First-principles data

compound & symmetry & case & expt. & theory & remark & result \\
\hline
Ba2LiNbO6 & Fm-3m & - & - & PBEsol & doubtful: a missing or small moment may come from starting with too little spin, or none & intrinsic resistivity at 300 K 148 μΩ-cm \\
SrCO3 & R3m & - & - & HSE06 & - & computed minimum direct band gap 6.475 eV \\
M-YTaO4 & C2/c & +3% uniaxial strain along [100], other dimensions held & - & PBE0 & - & lowest Γ-point phonon frequency excluding acoustic modes (imaginary reported as negative) 102.1 cm-1 \\
O6Os2Sr & P-31m & (0001) biaxial strain, ε = +1% & - & HSE06 & - & energy difference ΔE with respect to the unstrained lattice 2.556 meV per atom; half-trace of the in-plane stress tensor (compression negative) 2.924 GPa \\
BaPb3Pt & I4mm & - & - & PBEsol & - & incompressibility 57 GPa \\
Ge2PbSi & C2/m & +2% [010] uniaxial strain & - & PBEsol & - & lowest Γ-point phonon frequency excluding acoustic modes (imaginary reported as negative) 29.59 cm-1 \\
AlRh2Ti & I4/mmm & - & - & OFR2 & - & E_f -1.0 eV/atom \\
CsCl-type MnPd & - & (001) biaxial strain, ε = +1.2% & unstrained MnPd (Pm-3m): volume 15.63 Å³/atom (diffraction) & HSE06 & not the ground state & average volume per atom 16 A^3/atom \\
Cl2OS & P21/m & - & - & r2SCAN+D3(BJ) & - & lowest Γ-point phonon frequency excluding acoustic modes (imaginary reported as negative) 39.73 cm-1 \\
CoInO4 & P21/c & - & - & MACE-MPA-0 (machine-learned potential) & - & average volume per atom 11 A^3/atom \\
GaInLu2N4 & Amm2 & - & - & PBEsol & - & elastic-constant Debye temperature T_D 307.5 K \\
O2W & Fm-3m & (001) biaxial strain, ε = -1% & unstrained O2W (P21/c): volume 11.09 Å³/atom (diffraction) & r2SCAN & - & average volume per atom 10 A^3/atom \\